tetragonal Ba₇Pb(O₂)₈ in I4mm, (110) slab by r2SCAN => surface energy γ 0.5 J m-2
orthorhombic YNi₂Ga₅ in Immm by r2SCAN => ρ_calc 7.22 g/cm3, formation energy ΔEcp relative to the most competing phases 49 meV/atom, E_coh 3.96 eV atom⁻¹, total DOS at the Fermi energy 0.28 per eV per atom
orthorhombic Cd₃ZnO₄ in Pmn2₁ by HSE06 => calculated E_gap 1.3 eV; vs lab value: Cd3ZnO4 (alloy, Fm-3m): optical gap 2.8 eV
orthorhombic Ac₃Au₁₁ in Immm by r2SCAN+rVV10 => modulus of rigidity (G) 23 GPa, Young's modulus (Y) 65 GPa